{"formula": "Cu2Mg(PO4)2", "sg": "P1", "xc": "r²SCAN+U+rVV10", "theoretical minimum direct band gap [eV]": 2.20}
{"formula": "PdSeO4", "sg": "C2/c", "xc": "HSE06", "theoretical minimum direct band gap [eV]": 3.35}
{"formula": "Bi2MoO6", "sg": "Cmce, No. 64", "xc": "HSE06", "theoretical minimum direct band gap [eV]": 1.08, "theoretical E_gap with SO coupling [eV]": 0.96, "experimental value": "Bi2MoO6 (orthorhombic gamma phase (Aurivillius), Pca21): band gap = 2.73 eV (powder, UV-Vis diffuse reflectance)"}
{"formula": "Ge4O10Ti", "sg": "P-1, No. 2", "xc": "HSE06", "theoretical minimum direct band gap [eV]": 3.94, "theoretical E_gap with SO coupling [eV]": 3.78, "density [g/cm^3]": 5.82, "energy above the convex hull of competing phases [meV atom⁻¹]": 25}